Calculated properties

trigonal Mg3Cu2Zn2P4 [P-3m1] (-2.4% axial strain in the [11-20] direction) was studied in PBEsol, where its volume equals 15.9 Å³ per atom.
monoclinic C2H6Se6 [P2_1/c] (-1% axial strain in the [010] direction) was studied in HSE06+D3, where its calculated band gap equals 1.38 eV.
monoclinic Co5Pd2 [C2/m] was studied in WC, where its net magnetic moment equals 1.33 μB per atom.
Within HSE06, FePdP [P4/nmm] is found to have a density of states within about 0.2 eV of the Fermi level of 0.368 states/eV per atom, a spin polarisation near the Fermi level of 11.72 % and a largest spin moment on one atom of 2.144 μB.
CaPb3Ge2O8 [C2] (-1% uniaxial strain along [010]) was studied in N12, where its calculated smallest direct gap equals 3.159 eV.
YbNiIn2 [Cmcm] (-2% uniaxial strain along [010]) was studied in r2SCAN, where its longest distance from In to its first shell of neighbours equals 3.375 Å and its mean transverse strain equals 0.544 %.
Within LAK, Sr3Al2O6 [I4/mmm] (-1.2% biaxial strain in the (100) plane) is found to have a mean electron effective mass of 0.65 electron masses.
tetragonal Mg3TiRh4 [P4/mmm] (+1.2% axial strain in the [001] direction) was studied in r2SCAN, where its density of states within about 0.2 eV of the Fermi level equals 0.363 states/eV per atom and its uniaxial stress, positive in tension equals 1.781 GPa.
Within PBEsol, Zr4CdC3 [P63/mmc] is found to have a formation energy of -0.79 eV per atom.
Within RPA@PBEsol, tetragonal AgPtCuAl5 [P4mm] (remark: doubtful: it includes the strain energy of another functional's geometry) is found to have a formation energy of -0.28 eV per atom.
Within PET-OMat-S (machine-learned potential), hexagonal La3VSb5 [P6_3/mcm] is found to have a volume of 27.5 Å³ per atom.
YGa3 [Pm-3m] (on the lattice of YPt3) was studied in PET-OMAD-S (machine-learned potential) (remark: without LO-TO splitting), where its highest zone-center phonon frequency equals 247 cm⁻¹.
Within r2SCAN, tetragonal Sr2MoO4 [I4/mmm] (in the unit cell of Sr2VO4) is found to have a mean distance to the nearest neighbour of 2.089 Å and a mean distance from the Mo site to its 6 nearest neighbours of 1.965 Å.
Within PBEsol, hexagonal Ti [P6/mmm] is found to have a volume of 16.5 Å³ per atom. Measurements on Ti (P63/mmc) find a volume of 17.66 Å³/atom (diffraction).
orthorhombic ZrTaN2 [Pmma] (in the unit cell of TaNbN2) was studied in HSEsol+SOC, where its calculated band gap equals 0.00 eV.
Within GFN1-xTB (tight binding), Si4Ge3Sn [Pmm2] (+1.5% biaxial strain in the (010) plane) is found to have a lowest optical phonon at the zone centre (negative if imaginary) of 46.18 cm⁻¹.